In the lab, CdTe (F-43m) shows a volume of 34.01 Å³/atom (diffraction). According to PET-MAD-S 1.6 (machine-learned potential), cadmium(II) telluride [#62] has a volume per atom of 34.6 Å^3/atom. According to r2SCAN+SOC, VMo2 [#139] has a volume per atom of 14.8 Å^3/atom. At the optPBE-vdW level, CrTaAs2 [P-3m1] shows a formation energy of -0.24 eV per atom. According to DFT-r2SCAN, Sn3SiGe4 [#38] has a volume per atom of 26.9 Å^3/atom. At the DFT-HSE06 level, Pd5Cd [#10] shows a volume per atom of 15.6 Å^3/atom. According to DFT-r2SCAN, Ti4BN3 [Pm-3m] has a volume per atom of 9.9 Å^3/atom. At the GAM level, germanium carbide [#136] shows a volume per atom of 12.7 Å^3/atom. At the Stillinger-Weber (force field) level, HgZn3Se2Te2 [Pm] (remark: without LO-TO splitting) shows an ω_max(Γ) of 303 cm-1. At the AM05 level, HfZnNi [#107] shows a volume per atom of 14.7 Å^3/atom. At the DFT-r2SCAN level, TiWVC3 [P3m1] (+1% biaxial strain in the (10-10) plane) shows a volume per atom of 9.9 Å^3/atom. At the DFT-PBEsol level, SrN2 [I4/mmm] shows an electronic density of states near the Fermi level (within about 0.2 eV) of 0.489 states/eV per atom, a mean Fermi velocity ⟨vF⟩ of 5.354 10⁵ m/s, a Hill-averaged shear modulus GH of 37.91 GPa, a VRH Young's modulus of 98.07 GPa, a C11 of 108.1 GPa and a C12 of 69.05 GPa. According to BEEF-vdW, Al6P5As [#156] (P = 1 GPa) has a calculated direct gap Eg,dir of 2.440 eV. According to DFT-r2SCAN, Y2Sc2Se3S [#6] has a volume per atom of 21.6 Å^3/atom. According to DFT-PBEsol, RbGaIn2Cl6 [#146] (remark: doubtful) has a conduction-band effective mass of 2.09 mₑ. At the DFT-PBEsol level, ScNb2Al4 [#139] shows a volume per atom of 17.5 Å^3/atom. According to r2SCAN+D3(BJ)-ATM, CaMg2CdO4 [#65] has an ε(0) of 32.1. According to optB88-vdW, La4Se3SCl4 [#6] (+2.4% biaxial strain in (001), no Poisson relaxation) has a calculated direct gap Eg,dir of 1.539 eV. At the r2SCAN+rVV10 level, MoWOF8 [Cm] (remark: doubtful: two programs disagree under rVV10) shows a lattice constant a of 5.750 Å and a ∠(a, c) of the conventional cell of 91.39 deg. At the MACE-MPA-0 (machine-learned potential) level, MgTiNiCu [#216] shows a volume per atom of 14.3 Å^3/atom. According to DFT-r2SCAN, Ag2Al2Se3Te [#5] has a density ρ of 5.050 g/cm^3, a mean nearest-neighbor separation of 2.494 Å, a lattice constant a of 12.64 Å, a lattice parameter b of 6.042 Å, a c-axis lattice parameter of 6.164 Å and a ∠(a, c) of the conventional cell of 117.7 deg. According to DFT-r2SCAN, Ba2SrCa [#99] has a ρλ along the c-axis of 64.25 10⁻¹⁶ Ω m². At the DFT (LDA) level, CaAgGaSe2S [#1] shows a calculated direct gap Eg,dir of 1.213 eV. Experiment gives In5AgS8 (alloy, Fd-3m) a band gap of 1.79 eV (300 K, optical absorption edge). At the DFT (LDA) level, spinel In5AgS8 shows a calculated electronic band gap of 0.00 eV. At the PBEsol+SOC level, Pt2Cu3 [#166] shows an electronic density of states near the Fermi level (within about 0.2 eV) of 0.386 states/eV per atom. According to DFT-r2SCAN, CoNiMn2 [#123] has a density ρ of 7.894 g/cm^3, a mean nearest-neighbor separation of 2.496 Å, an average distance between Ni and its 8 nearest neighbours of 2.496 Å and an average distance between Co and its 8 nearest neighbours of 2.496 Å. In the lab, SnS2 (P-3m1) shows a thermal conductivity of 3.45 W/(m K) (nanostructure, 16 nm, in the basal plane, 295 K, microfabricated thermoelectric measurement platform). According to PET-OMAD-S+D3(BJ) (machine-learned potential), 2H-stannic sulfide [#164] has a lowest optical phonon frequency at Γ (imaginary shown as negative) of 211.3 cm-1, an average lattice thermal conductivity at 300 K of 9.905 W m⁻¹ K⁻¹, a 300 K lattice thermal conductivity (LTC) transverse to the c axis of 13.51 W m⁻¹ K⁻¹, a lattice thermal conductivity in the c direction at 300 K of 2.687 W m⁻¹ K⁻¹ and a mean κ_lat of the monoisotopic crystal at T = 300 K of 10.19 W m⁻¹ K⁻¹. At the DFT-r2SCAN level, chalcopyrite copper thiogallate (-3% uniaxial strain parallel to [110]) shows a lowest optical phonon frequency at Γ (imaginary shown as negative) of 83.62 cm-1. At the DFT-HSE06 level, Cd5Zn [#187] shows a lowest optical phonon frequency at Γ (imaginary shown as negative) of 27.73 cm-1. According to GLLB-SC, Mg2SSe [#166] (-3% biaxial strain in (0001), no Poisson relaxation) has a calculated direct gap Eg,dir of 4.899 eV. According to DFT-HSE06, TaNbWMo [#139] (biaxially strained by -0.5% in the (001) plane) has a calculated electronic band gap of 0.00 eV. According to HSE12, IrSn2 [Fm-3m] has an electronic density of states near the Fermi level (within about 0.2 eV) of 0.326 states/eV per atom and a mean Fermi velocity ⟨vF⟩ of 9.413 10⁵ m/s. At the DFT-r2SCAN level, ScCdAlO4 [#160] (remark: doubtful: two programs disagree under PBEsol) shows a lattice thermal conductivity in the c direction at 300 K of 4.092 W m⁻¹ K⁻¹.